Simulation summary

[PBEsol0] YInO3 (space group Pna21), on the lattice of BiInO3: theoretical E_gap = 4.2 eV; vs lab value: unstrained YInO3 (P63cm): band gap 3.8 eV (powder, diffuse reflectance edge)
[HSE06] TiNbVW (space group No. 216), (001) plane strained biaxially by -1.5%: theoretical E_gap = 0.0 eV
[rMS-RPBEl] Mo2N (space group P-31m): volume per atom = 12 A^3/atom; vs lab value: Mo2N (I41/amd): volume 11.76 Å³/atom (diffraction)
[PET-OMat-S (machine-learned potential)] ordered HgSe0.2Te0.8 (space group No. 160): volume per atom = 36 A^3/atom
[HISS] La2Ni2SiP (space group No. 187): theoretical E_gap = 0.0 eV
[HSE06] CsScCdI6 (space group No. 149): theoretical smallest valence-to-conduction band gap at the same k-point = 3.168 eV, hole conductivity effective mass (directional harmonic mean) = 2.026 m0, arithmetic mean of the Voigt and Reuss shear moduli = 3.95 GPa, aggregate Young's modulus Y (VRH) = 10.48 GPa, elastic stiffness c11 = 20.66 GPa, elastic stiffness c12 = 9.48 GPa
[r²SCAN] TiS2 (titanium disulphide) (space group No. 136): density of states within about 0.2 eV of the Fermi energy = 0.076 states/eV per atom
[r²SCAN] TaRuAs (space group F-43m): hole conductivity effective mass (directional harmonic mean) = 0.617 m0, arithmetic mean of the Voigt and Reuss shear moduli = 72.55 GPa, aggregate Young's modulus Y (VRH) = 194.9 GPa, elastic stiffness c11 = 283.2 GPa, elastic stiffness c12 = 169.0 GPa
[BEEF-vdW] Ba2SrCa7Cd2 (space group I4mm): density of states within about 0.4 eV of the Fermi energy = 1.212 states/eV per atom
[r²SCAN] ZnAs2 (zinc diarsenide) (space group No. 164): unit-cell edge length a = 3.671 Å, c-axis length = 4.860 Å, D_calc = 6.300 g/cm3, average nearest-neighbor distance ⟨dNN⟩ = 2.644 Å, average distance between Zn and its 6 nearest neighbours = 2.693 Å; vs lab value: ZnAs2 (orthorhombic): density 5.08 g/cm³
[HSE06] CaPtSiGe2 (space group I4mm): density of states within about 0.2 eV of the Fermi energy = 0.265 states/eV per atom
[r²SCAN] NbPS (space group No. 71): theoretical E_gap = 0.0 eV; vs lab value: band gap 0 eV (a metal, no gap)
[r²SCAN] CdBe4S4Se (space group No. 160): hole conductivity effective mass (directional harmonic mean) = 0.522 m0
[HSE06] Ca2CdZnSe2S2 (space group No. 5): transverse wave speed cT in a polycrystalline solid = 1.663 km s⁻¹, Debye temperature from elastic constants = 183.7 K
[AM05] ordered Sn0.4Ge0.6 (space group No. 74) (remark: doubtful: it includes the strain energy of another functional's geometry): formation energy from the elements = 0.1 eV/atom
[PBEsol] CaTi2Pt3 (space group P4/mmm): D_calc = 11.52 g/cm3, average nearest-neighbor distance ⟨dNN⟩ = 2.727 Å, unit-cell edge length a = 3.193 Å, c-axis length = 10.20 Å, d_avg (Pt site to first-shell neighbours) = 2.796 Å